| Compound | Symmetry | Case | observed | Functional | Calculated band gap [eV] |
|---|---|---|---|---|---|
| Br4Cd2F2Zn | P4/mmm | - | - | PBEsol+U | 1.26 |
| CsGe3Pt | I4mm | - | - | r2SCAN | 0.00 |
| ordered Ge1.5Si1.5N4 | R3 | +3% shear strain between [0001] and [11-20] | - | HSE06@PBE | 4.53 |
| delafossite silver aluminium oxide | R-3m | - | band gap = 3.2 eV (3-layer polytype, powder, diffuse reflectance) | revPBE | 1.44 |